Compound & Symmetry & System & Functional & Remark & Calculated electronic band gap [eV] & expt. \\
\hline
GeTe & - & (11-20) film, about 13 Å thick, with Cd for the outermost Ge & DFT (PBE) & - & 0.5 & - \\
tetradymite-type Sb2SeTe2 & R-3m & - & revPBE & - & 0.0 & band gap = 0.34 eV (296 K, optical transmission) \\
RuAuGe2 & Pmn21 & (100) surface, 3.7 Å film & PW91 & - & 0.0 & - \\
Te5Se & P2 & - & HSE06@PBE & - & 0.7 & - \\
Sn2STe & Cm & (010) surface, 8.5 Å film & HSE06 hybrid DFT & - & 1.1 & - \\
half-Heusler NbFeSb & - & (110) slab, 16.8 Å slab & DFT (PBE) & doubtful & 0.0 & bulk NbFeSb (F-43m): band gap = 0.51 eV (at an unstated temperature, from high-temperature transport measurements) \\
MgPb & Pmma, #51 & (100) slab, 8.0 Å slab & r2SCAN meta-GGA & - & 0.0 & - \\
α-quartz SiO2 & P3221 & (0001) surface, 9.1 Å film & HSE06@PBE & - & 5.7 & bulk SiO2 (quartz, P3121): band gap = 9.0 eV (approximate) \\
Y₇ScIn₄N₁₂ & I4/mmm, #139 & - & r2SCAN meta-GGA & - & 0.5 & - \\
vacancy-ordered double perovskite Rb₂WCl₆ & Fm3̄m, #225 & (111) slab, 11.4 Å slab & DFT (PBE) & - & 0.0 & - \\
Sn₃Ge₃SeS₂Te₃ & Cm, #8 & (010) slab, 12.4 Å slab & DFT (PBEsol) & - & 0.7 & - \\
Sr₂MgB₂S₆ & C2/m, #12 & (100) slab, 4.8 Å slab & HSE06@PBE & - & 3.0 & - \\
Ti₂O & - & (101̄1)-cut slab, approximately 11 Å thick, with Ag on the outermost Ti sites & HSE06 hybrid DFT & - & 0.0 & - \\
Sn₂Ge₂S₃Te & Pm, #6 & - & GW (G₀W₀@PBE) & - & 0.7 & - \\
Sb₄Se₂STe₃ & C2/m, #12 & - & HSE06 hybrid DFT & doubtful: the step to a band edge, which was taken from another method's bands, may not hold here & 0.0 & - \\
Al₁₀As₂Sb₃P₅ & Pm, #6 & - & PBE0 & - & 2.1 & - \\
BN & P-6m2 & - & HSE06 hybrid DFT & - & 5.6 & optical gap = 6.04 eV (deep-UV cryogenic micro-photoluminescence of the exciton) \\
FeTaN₂ & P6̄m2, #187 & (112̄0) slab, 7.4 Å slab & DFT (PBE) & - & 0.0 & - \\
IrNiGaBi & Pmn2₁, #31 & - & r²SCAN+rVV10 & - & 0.0 & - \\
GaAl₂As₃ & P3m1, #156 & (112̄0) slab, 4.0 Å slab & DFT (PBEsol) & - & 1.7 & - \\
Fe₃Rh₃Si₂Ge & P6̄, #174 & - & DFT (PBEsol) & - & 0.0 & - \\
Si₃Ge₅ & P4̄3m, #215 & - & DFT (PBE) & - & 0.2 & - \\
Cr₂SbTe & P6̄m2, #187 & (112̄0) slab, 4.0 Å slab & HSE06 hybrid DFT & - & 0.0 & - \\
B2NP & R3m & - & HSEsol & - & 1.1 & - \\
AlBN₂ & R3m, #160 & (112̄0) slab, 4.3 Å slab & HSE03 & - & 1.9 & - \\
LuScSi₂O₇ & C2, #5 & - & DFT (PBE) & - & 4.8 & - \\
BiPTa2O4S4 & Cm & sheet, 2 layers & PBE+D3(BJ) & - & 1.9 & - \\
Sn₂GeSeTe₂ & P3m1, #156 & (112̄0) slab, 8.5 Å slab & HSE06@PBE & - & 0.9 & - \\
Sn2S3Se & C2/m & sheet, 1 layer & HSE06@PBE & - & 1.7 & - \\
In2GaAlP4 & Cm & - & HSE06@PBE & - & 1.7 & Al0.25Ga0.25In0.5P (alloy, F-43m): band gap = 2.25 eV (disordered alloy, at direct-indirect crossover composition) \\
BiSbSe₂Te & R3m, #160 & - & HSE06@PBE & - & 0.7 & BiSbSe2Te (tetradymite solid solution, R-3m): band gap = 0.3 eV (77 K, scanning tunneling spectroscopy) \\
Si₅C & - & (112̄0)-cut slab, ~7 Å thick ({110} of the parent cubic lattice), outermost Si replaced by Ge & DFT (PBE) & - & 0.0 & - \\